First-principles data

[DFT (PBEsol)] Nd4 O12 Ti3 in R-3, rhombohedral: density = 6.81 g/cm³
[r2SCAN meta-GGA] B4 F3 H1 O5 in P21, monoclinic: computed band gap = 8.7 eV
[r2SCAN+rVV10, averaged at 300 K] I1 Tl1 in Fm-3m, cubic: mean hole mass = 0.39 mₑ
[r2SCAN meta-GGA] PdGa2 in Fm-3m: density = 7.87 g/cm³, cohesive energy = 3.70 eV/atom, states at Fermi level = 0.351 per eV per atom
[HSE06+D3] Cl1 O1 Sb1 in C2/m, monoclinic: volume = 21 Å³ per atom [observed: Cl1 O1 Sb1 (P21/c): volume = 22.66 Å³/atom (diffraction)]
[r2SCAN+rVV10] Ca1 Cl2 Hg1 O1 in C2/m, monoclinic: bulk modulus = 32 GPa
[r2SCAN meta-GGA] Ta9Cd2C9 in I4/mmm: net magnetic moment = 0.0 μB per atom
[PBEsol, Reuss's bound at 300 K] Sn1 Yb2 in P63/mmc, hexagonal: Reuss bulk modulus at 300 K by PBEsol = 42.6 GPa